Calculated properties

GGA-PBE run on monoclinic LaO3Y (Cm), N_O (next to 1 La and 2 Y), 11.1% N finished: calculated widest gap near the Fermi level = 2.541 eV, calculated gap between filled and empty levels = 0.331 eV
HSE03 run on tetragonal HfO2 (P4_2/nmc), Ta_Hf, under -2% of biaxial strain in the (001) plane, 1 in 8 finished: calculated widest gap near the Fermi level = 4.040 eV, calculated gap between filled and empty levels = 0.953 eV, net spin moment of the cell = 1 μB, largest spin moment on one atom = 0.747 μB; vs lab value: undoped HfO2 (monoclinic, P21/c): band gap 5.8 eV
PBEsol+D3(BJ) run on Ga3AlO6 (R3) finished: calculated widest gap near the Fermi level = 2.962 eV, calculated gap between filled and empty levels = 2.962 eV; vs lab value: Al0.5Ga1.5O3 (alloy, monoclinic beta, C2/m): band gap 5.15 eV (film, XPS energy loss onset)
LAK run on monoclinic Cd5S2SeTe2 (Cm), neutral V_Te (site 1 of 2), 30-atom cell finished: calculated widest gap near the Fermi level = 0.848 eV, calculated gap between filled and empty levels = 0.848 eV
GGA-PBE run on rhombohedral GaN (R-3m), neutral V_N, 28-atom cell finished: calculated widest gap near the Fermi level = 0.668 eV, calculated gap between filled and empty levels = 0.000 eV; vs lab value: undoped GaN (P63mc): band gap 3.39 eV (300 K)
HSE run on 2H-SSeW finished: calculated widest gap near the Fermi level = 1.504 eV, calculated gap between filled and empty levels = 1.504 eV; vs lab value: SSeW (P3m1): optical gap 1.9 eV (film, 1 layer, 0 K, photoluminescence)
HSE06@PBE run on α-O8P2Sr3, F_O (2-fold site), 12.5% F (remark: doubtful) finished: calculated widest gap near the Fermi level = 2.278 eV
r²SCAN run on monoclinic Ge3Se2SnTe2 (Pm), neutral V_Ge (site 1 of 3), 32-atom cell finished: calculated widest gap near the Fermi level = 0.521 eV, calculated gap between filled and empty levels = 0.000 eV
PBE0 run on trigonal Ge2Sc2Te5 (P-3m1) finished: calculated widest gap near the Fermi level = 1.678 eV, calculated gap between filled and empty levels = 1.678 eV
PBE0 run on Sn2Ge3SiN8 (Cm) finished: calculated widest gap near the Fermi level = 3.128 eV, calculated gap between filled and empty levels = 3.128 eV
GGA-PBE run on rhombohedral NaNbO3 (R3c), Hf_Nb, 1 in 6 finished: calculated widest gap near the Fermi level = 2.740 eV, calculated gap between filled and empty levels = 0.000 eV; vs lab value: undoped NaNbO3 (orthorhombic perovskite, Pbcm): band gap 3.45 eV
rev-vdW-DF2 run on monoclinic HfO6Pb2Ti (Pm) finished: calculated widest gap near the Fermi level = 2.605 eV, calculated gap between filled and empty levels = 2.605 eV
HSE06@PBE run on InAl3PAs3 (Cm), Sb substituting for As (site 6 of 6), 1 in 18 finished: calculated widest gap near the Fermi level = 1.590 eV, calculated gap between filled and empty levels = 1.590 eV
GGA-PBE run on monoclinic ordered Ge1.5Si1.5N4 (Pm), neutral V_N (site 5 of 8), 28-atom cell finished: calculated widest gap near the Fermi level = 1.326 eV, calculated gap between filled and empty levels = 0.000 eV
HSE06@PBE run on monoclinic LaO8Ta2Y (P2), Cl_O (site 1 of 4), 12.5% Cl finished: calculated widest gap near the Fermi level = 4.626 eV, calculated gap between filled and empty levels = 1.167 eV, net spin moment of the cell = 1 μB, largest spin moment on one atom = 0.597 μB
GGA-PBEsol run on hexagonal AlInO3 (P6_3/mmc), neutral O_i, 30-atom cell finished: calculated widest gap near the Fermi level = 2.379 eV, calculated gap between filled and empty levels = 2.379 eV
HSE03 run on Sc2ZnSnO6 (R3), N substituting for O (site 2 of 2), 8.33% N (remark: doubtful) finished: calculated widest gap near the Fermi level = 2.093 eV
PBE0 run on Sb4SeTe5 (P-1) finished: calculated widest gap near the Fermi level = 0.964 eV, calculated gap between filled and empty levels = 0.964 eV
r²SCAN run on rhombohedral ordered Ga0.5Al1.5S3 (R3) finished: calculated widest gap near the Fermi level = 2.259 eV, calculated gap between filled and empty levels = 2.259 eV
GGA-PBEsol run on tetragonal CaGeN2 (I-42d), Sb_Ge, 1 in 8 finished: calculated widest gap near the Fermi level = 1.748 eV, calculated gap between filled and empty levels = 0.000 eV
DFT-LDA run on cubic SZn, neutral V_Zn, 32-atom cell (remark: doubtful: the moment doesn't fit the electron count, so bands are partly filled on this k-mesh) finished: calculated widest gap near the Fermi level = 1.955 eV, calculated gap between filled and empty levels = 0.000 eV; vs lab value: undoped SZn (zincblende, F-43m): band gap 3.7 eV (300 K)
GGA-PBEsol run on monoclinic GeMg2N4Si (P2_1), Ga_Si, 1 in 4 finished: calculated widest gap near the Fermi level = 3.139 eV, calculated gap between filled and empty levels = 0.000 eV
r2SCAN+rVV10 run on trigonal Ga2In2SSe3 (P3m1), Si_Ga (next to 1 In and 3 Se), under +1% of biaxial strain in the (0001) plane (on the ordered crystal's own axes), 1 in 8 finished: calculated widest gap near the Fermi level = 0.514 eV, calculated gap between filled and empty levels = 0.000 eV
PBE0 run on monoclinic HfO8Ti2Zr (Pm), neutral V_O (site 3 of 8), 24-atom cell finished: calculated widest gap near the Fermi level = 3.266 eV, calculated gap between filled and empty levels = 2.312 eV
HSE06@PBE run on monoclinic ordered Sn1.5Ge1.5N4 (Pm) finished: calculated widest gap near the Fermi level = 1.926 eV, calculated gap between filled and empty levels = 1.926 eV
WC run on SnSi3 (R3), neutral Si-on-Sn antisite (site 3 of 3), 24-atom cell finished: calculated widest gap near the Fermi level = 0.220 eV, calculated gap between filled and empty levels = 0.220 eV
GGA-PBE run on trigonal Cd3Mg3SeTe5 (P3m1), In_Cd (site 2 of 3), 11.1% In finished: calculated widest gap near the Fermi level = 0.840 eV, calculated gap between filled and empty levels = 0.000 eV
GGA-PBE run on monoclinic Al2Ga2O8Si (C2/m), Sn_Ga, 1 in 4 finished: calculated widest gap near the Fermi level = 1.922 eV, calculated gap between filled and empty levels = 0.000 eV
HSE03 run on orthorhombic Al2LaO6Y (Imm2) finished: calculated widest gap near the Fermi level = 5.496 eV, calculated gap between filled and empty levels = 5.496 eV
r²SCAN run on alpha-Ge3N4, S_N (site 3 of 4), 1 in 16 finished: calculated widest gap near the Fermi level = 1.464 eV, calculated gap between filled and empty levels = 0.428 eV
HSE06@PBE run on hexagonal MoS2Se2W (P-6m2), Te_Se, 1 in 8 finished: calculated widest gap near the Fermi level = 0.874 eV, calculated gap between filled and empty levels = 0.874 eV; vs lab value: MoS2Se2W (alloy, P63/mmc): optical gap 1.74 eV (nanostructure, UV-Vis absorbance)
r2SCAN0 run on tetragonal AsB3P2 (I-4m2), neutral V_B (next to 4 P), 30-atom cell finished: calculated widest gap near the Fermi level = 1.195 eV, calculated gap between filled and empty levels = 0.000 eV